First-principles data

Compound & Symmetry & Case & Functional & Remark & Result & experimental value \\
\hline
marcasite-type nickel diantimonide & - & - & DFT (PBEsol) & - & formation energy -0.2 eV per atom & formation enthalpy -74.1 kJ/mol (ε) \\
Pt8SiGe3 & I4/mmm & - & DFT (PBEsol) & - & density of states within about 0.4 eV of the Fermi level 0.271 states/eV per atom; energy of mixing from Pt2Si and Pt2Ge in the I4/mmm structure 3.545 meV/atom & - \\
Al2PAs & P-4m2 & - & DFT (PBEsol) & - & mean electron effective mass 0.29 electron masses & - \\
diamond-cubic germanium & - & - & WC & - & bulk modulus 68 GPa & bulk modulus 75 GPa (diamond, single crystal, adiabatic) \\
nickel monosilicide(001) & Pmmn, no. 59 & d$_{slab}$ = 18.7 Å & RPBE & - & calculated band gap 0.0 eV & bulk NiSi (Pnma): band gap 0 eV (metallic, no gap) \\
GeSiO4 & Cmmm & - & r2SCAN meta-GGA & - & bulk modulus 283 GPa & - \\
lithium hydride(110) & Fm$\bar{3}$m, no. 225 & d$_{slab}$ = 12.6 Å & DFT (PBEsol) & doubtful & distance between the film's outermost nuclei 11.19 Å; shortest distance between two atoms 1.879 Å & - \\
HfMoCN & P3, no. 143 & ruthenium substitutional on molybdenum (Ru$_{Mo}$) (6-fold site), 1 out of 9 & DFT (PBEsol) & - & lattice constant a 5.258 Å; lattice constant c 5.822 Å; mean distance from the doped site to its 6 nearest neighbours 2.139 Å; change in volume per atom -0.284 % & - \\
orthorhombic perovskite SRO(001) & - & d$_{slab}$ = 5.6 Å & DFT (PBE) & - & net magnetic moment 0.4 μB per atom & - \\
rocksalt potassium hydride(001) & - & d$_{slab}$ = 22.4 Å & r²SCAN+D3(BJ) & doubtful: it includes the strain energy of another functional's geometry & surface energy 0.2 J/m² & - \\
ordered Sn$_{0.75}$Si$_{0.25}$O$_{2}$ & C2/m, no. 12 & - & HSE06@PBE & - & calculated band gap 3.1 eV & - \\
ordered Ta$_{0.5}$Nb$_{0.5}$Co$_{2}$ & F$\bar{4}$3m, no. 216 & titanium substitutional on tantalum (Ti$_{Ta}$), 1 out of 4 & DFT (PBEsol) & doubtful & net spin moment of the cell 3.537 μB; largest spin moment on one atom 0.236 μB & - \\
Ge$_{4}$OS$_{3}$ & Pm, no. 6 & - & DFT-LDA & doubtful: it includes the strain energy of another functional's geometry & formation energy -0.6 eV per atom & - \\
TiSiC$_{2}$ & P3m1, no. 156 & tantalum substitutional on titanium (Ta$_{Ti}$) (site 3 of 4), 1 out of 12 & DFT (PBEsol) & - & substitution energy 0.8 eV & - \\
zinc metasilicate & R32, no. 155 & neutral silicon-site vacancy (V$_{Si}$), 40-atom supercell, referenced to the pure elements & MACE-MPA-0 (machine-learned potential) & - & formation energy 10.4 eV & - \\
ordered AlP$_{0.5}$Sb$_{0.5}$ & R3m, no. 160 & - & r2SCAN meta-GGA & - & volume 25 Å³ per atom & - \\
WMoO5 & Amm2 & (010) surface, 5.6 Å film & r2SCAN meta-GGA & - & work function 3.6 eV & - \\
fct CoPt & - & neutral platinum-site vacancy (V$_{Pt}$), 32-atom cell, Co-rich growth conditions & MACE-MPA-0 (machine-learned potential) & - & formation energy 1.8 eV & - \\
intermetallic AlCu(110) & P4/mmm, no. 123 & d$_{slab}$ = 15.8 Å & DFT (PBEsol) & - & surface energy 1.3 J/m² & - \\
ordered PtSe$_{0.25}$S$_{1.75}$ & P3m1, no. 156 & 2D slab, 1-layer & HSE03 & - & calculated band gap 2.2 eV & - \\
Ruddlesden-Popper strontium orthotitanate(001) & I4/mmm, no. 139 & d$_{slab}$ = 6.3 Å & DFT (PBEsol) & - & mean distance to the nearest neighbour 2.150 Å; distance between the film's outermost nuclei 3.933 Å; shortest distance between two atoms 1.939 Å & - \\
intermetallic LiZn & - & film with its surfaces parallel to the (001) planes, ~7 Å thick, outermost Li replaced by Mg & r2SCAN meta-GGA & doubtful & density of states within about 0.2 eV of the Fermi level 0.288 states/eV per atom & - \\
pyrite-type cobalt diselenide(001) & - & d$_{slab}$ = 11.7 Å & PET-OMat-S (machine-learned potential) & - & surface energy 0.3 J/m² & - \\
InAlAsSb & R3m, no. 160 & neutral indium-site vacancy (V$_{In}$), 28-site supercell & HSE06 hybrid DFT & - & net spin moment of the cell 3 μB; largest spin moment on one atom 0.303 μB & - \\
intermetallic CuZn & R$\bar{3}$m, no. 166 & - & DFT (PBEsol) & - & volume 12 Å³ per atom & CuZn (Pm-3m): volume 12.77 Å³/atom (diffraction) \\
ordered Mg$_{0.75}$Zn$_{0.25}$O(010) & C2/m, no. 12 & d$_{slab}$ = 7.6 Å & DFT (PBE) & - & electron affinity 3.4 eV & - \\
Pb$_{2}$Sn$_{4}$S$_{3}$Se$_{3}$ & Pm, no. 6 & - & DFT (PBE) & - & formation energy -0.5 eV per atom & - \\
MgCu2-type SrAl$_{2}$ & Fd$\bar{3}$m, no. 227 & barium substitutional on strontium (Ba$_{Sr}$), x_Ba = 12.5% & DFT (PBEsol) & - & density of states within about 0.4 eV of the Fermi level 0.503 states/eV per atom & - \\
barium titanium ruthenium oxide (Ba$_{2}$TiRuO$_{6}$) & P4/mmm, no. 123 & - & MACE-MPA-0 (machine-learned potential) & - & shear modulus (Hill average) 76.76 GPa; Young's modulus (Hill average) 198.8 GPa; elastic constant C11 265.7 GPa; elastic constant C12 97.64 GPa; elastic constant C13 120.6 GPa; elastic constant C33 247.4 GPa & - \\
potassium silver gold phosphide (K$_{4}$AgAuP$_{2}$) & C2/m, no. 12 & - & PET-MAD-S 1.6+D3(BJ) (machine-learned potential) & - & volume 27 Å³ per atom & - \\
Mn3BiO8 & R-3m & - & DFT (PBE) & - & lattice constant a 5.718 Å; lattice constant c 16.61 Å & - \\
CuPt-ordered Al$_{0.5}$Ga$_{0.5}$As & - & neutral antisite arsenic on the aluminum sublattice (As$_{Al}$), 28-site supercell & DFT (PBE) & - & mean outward shift of the defect site's first shell of neighbours 0.139 Å; largest shift of a host atom 0.153 Å & - \\